Nb3Au (No. 123) by LDA → atomic volume 17.0 Å^3/atom; vs expt.: Nb3Au (Pm-3n): volume 17.66 Å³/atom (diffraction)
Y2Hf2GeSi (P4mm) by PBEsol → formation energy -0.70 eV/atom
TiTa3 (No. 129) by r2SCAN → electronic density of states near the Fermi level (within about 0.2 eV) 1.554 states/eV per atom
SnTiPtSe6 (R3) by rev-vdW-DF2 → electronic density of states near the Fermi level (within about 0.4 eV) 0.393 states/eV per atom, frequency of the highest optical mode at Γ in the computed cell 229.7 cm⁻¹
Ti3V3C2N4 (No. 156) by optPBE-vdW → electronic density of states near the Fermi level (within about 0.4 eV) 0.516 states/eV per atom
Cs2H2FI3 (No. 42) by HSE06 → atomic volume 41.1 Å^3/atom
In3GaS4 (R3m) by LDA → direction-averaged hole mass mh (harmonic mean) 0.244 m₀
ordered Mg0.4Cd0.6Se0.6Te0.4 (No. 160), -2.4% [0001] uniaxial strain by r2SCAN → atomic volume 30.1 Å^3/atom